Q: What does HSEsol give for orthorhombic Ta3N5?
A: The theoretical energy band gap is 2.19 eV.

Task: estimate the r²SCAN result for MnGa4 in Im-3m.
Answer: enthalpy of formation -0.14 eV per atom

Q: What does r²SCAN give for Nb4AlC3 MAX phase?
A: The a-axis length is 3.142 angstrom and the lattice constant c is 24.278 angstrom.
In the lab, it shows a = 3.13, c = 24.12 Å.

Q: What does vdW-DF3-opt2 give for Zn2P2S6 in C2/m?
A: The enthalpy of formation is -0.45 eV per atom.

Q: What does r2SCAN+D4 give for BaSO4 in Pnma?
A: The theoretical energy band gap is 7.09 eV.

Q: What does revPBE+D3 give for Na2Ti3O7 in P2_1/m?
A: The highest zone-center phonon frequency with LO-TO splitting is 941 1/cm.

Task: estimate the GGA-PBE result for TmIn3 in Pm-3m.
Answer: a-axis length 4.624 angstrom
In the lab, it shows a = 4.549 Å (diffraction).

Q: What does GGA-PBEsol give for Cr5B3 in I4/mcm?
A: The a-axis length is 5.385 angstrom and the lattice constant c is 9.847 angstrom.
Measurements on it find a = 5.46 Å (Cr5B3 type).

Task: estimate the BLYP result for rock-salt LaN.
Answer: speed of sound for longitudinal waves 5.55 km/s, transverse elastic wave velocity 3.14 km/s and θ_D 385 K
When it is measured, the Debye temperature is 300 K (calorimetric).

Task: estimate the optB88-vdW result for geversite (PtSb2).
Answer: speed of sound for longitudinal waves 4.12 km/s, transverse elastic wave velocity 2.30 km/s and θ_D 263 K
In experiments on PtSb2 (Pa-3), the Debye temperature is 330 K (pyrite, single crystal, 0 K, calorimetric, approximate).

Q: What does r2SCANh give for perovskite BaZrS3?
A: The theoretical energy band gap is 1.88 eV.
Measurements on BaZrS3 (Pnma) find a band gap of 1.81 eV (distorted perovskite, ceramic, 300 K, photoluminescence).

Q: What does SCAN give for Ga2Sn2S5 in Pna2_1?
A: The a-axis length is 12.527 angstrom, the lattice constant b is 6.294 angstrom and the lattice constant c is 10.909 angstrom.
In the lab, it shows a = 12.41, b = 6.22, c = 10.88 Å (diffraction, on the paper's own axes).

Task: estimate the HSE06 result for BaYb2CuO5 in Pnma (remark: in its own antiferromagnetic order).
Answer: net spin moment 0.00 μB/atom

Task: estimate the HSE06 result for rhombohedral CsGeBr3 (on the r2SCAN+rVV10 structure).
Answer: theoretical energy band gap 1.53 eV

Q: What does r2SCAN+D4 give for wurtzite BeO in P63mc (remark: the highest of several in any direction)?
A: The LO phonon frequency at Γ is 1119 1/cm.
As measured, it has a zone-centre LO phonon of 1085 cm⁻¹ (wurtzite, single crystal, A1).

Task: estimate the vdW-DF2 result for rock-salt CaSe in Fm-3m.
Answer: a-axis length 6.049 angstrom
Experiment gives it a = 5.91 Å (host lattice for dilute Eu2+ doping).

Task: estimate the revPBE+D3 result for MgCu2-type GdAl2.
Answer: orientation-averaged shear modulus G 73.2 GPa, E (polycrystalline average) 170 GPa, Poisson's ratio of a randomly oriented polycrystal 0.164, elastic modulus C11 186 GPa, elastic modulus C12 33.6 GPa and elastic modulus C13 33.6 GPa
Measurements on it find a C11 of 169.3 GPa (4 K, measured elastic constants) and a C12 of 34.92 GPa (4 K, measured elastic constants).

Task: estimate the revTPSS result for C49 ZrSi2.
Answer: orientation-averaged shear modulus G 105 GPa, E (polycrystalline average) 250 GPa, Poisson's ratio of a randomly oriented polycrystal 0.191, elastic modulus C11 250 GPa, elastic modulus C12 83.5 GPa and elastic modulus C13 99.1 GPa
Measurements on it find a Young's modulus of 263 GPa (293 K) and a Poisson's ratio of 0.22.

Task: estimate the r²SCAN result for double perovskite Ba2MgWO6 in Fm-3m (remark: the highest of several).
Answer: LO phonon frequency at Γ 702 1/cm

Task: estimate the GGA-PBEsol result for B2 TiRu.
Answer: V/N 14.1 Å3/atom
Experimentally, TiRu (Pm-3m) has a volume of 14.47 Å³/atom (diffraction).

Q: What does vdW-DF3-opt2 give for tetragonal BaMoO4?
A: The theoretical minimum vertical gap between the valence and conduction bands is 3.98 eV.
When it is measured, the optical gap is 4.47 eV (scheelite, powder, ball-milled 30 min at 850 rpm, crystallite size 27 nm, UV-Vis absorption).

Task: estimate the r²SCAN result for chalcocyanite (CuSO4) (remark: in its own antiferromagnetic order).
Answer: net spin moment 0.00 μB/atom

Task: estimate the PET-OMATPES (a learned potential that was trained on r2SCAN), at its own relaxed structure and not DFT's result for Ni2HfGa in Fm-3m.
Answer: V/N 13.6 Å3/atom
In experiments on it, the volume is 13.81 Å³/atom (diffraction).

Task: estimate the HISS result for YMnO3 in P63cm (on the r2SCAN+U structure).
Answer: theoretical minimum vertical gap between the valence and conduction bands 3.51 eV
Experiment gives it an optical gap of 1.35 eV (powder, absorption edge).

Task: estimate the GGA-PBE result for NaVSi2O6 in C2/c.
Answer: local spin moment on V 1.46 Bohr magnetons

Q: What does r2SCAN+D4 give for monoclinic ZnWO4?
A: The V/N is 10.9 Å3/atom.
Experiment gives it a volume of 11.03 Å³/atom (diffraction).

Q: What does r2SCAN+rVV10 give for Ba2YInSe5 in Cmc21?
A: The a-axis length is 4.270 angstrom, the lattice constant b is 18.811 angstrom and the lattice constant c is 13.322 angstrom.
When it is measured, a = 4.252, b = 18.74, c = 13.271 Å (153 K, diffraction, on the paper's own axes).

Task: estimate the r2SCANh result for Sc5Sn3 in P6_3/mcm.
Answer: a-axis length 8.407 angstrom and lattice constant c 6.093 angstrom
Measurements on it find a = 8.35, c = 6.055 Å (diffraction).

Q: What does BLYP give for zinc-blende CuI (remark: without LO-TO splitting)?
A: The top zone-centre optical mode is 96 1/cm.
As measured, it has a highest zone-centre phonon of 133.3 cm⁻¹ (zinc blende (gamma), single crystal, 10 K, first-order Raman scattering).

Task: estimate the revTPSS result for B1 SrTe.
Answer: bulk modulus B 33 GPa
In experiments on it, the bulk modulus is 40 GPa.

Q: What does r²SCAN give for cubic perovskite TlMnCl3 in Pm-3m?
A: The orientation-averaged shear modulus G is 19.3 GPa, the E (polycrystalline average) is 49.7 GPa, the Poisson's ratio of a randomly oriented polycrystal is 0.289, the elastic modulus C11 is 67.6 GPa, the elastic modulus C12 is 25.1 GPa and the elastic modulus C13 is 25.1 GPa.

Task: estimate the DD-r2SCANH with spin-orbit coupling result for scheelite-type BaWO4 (on the r2SCAN structure).
Answer: theoretical minimum vertical gap between the valence and conduction bands 7.92 eV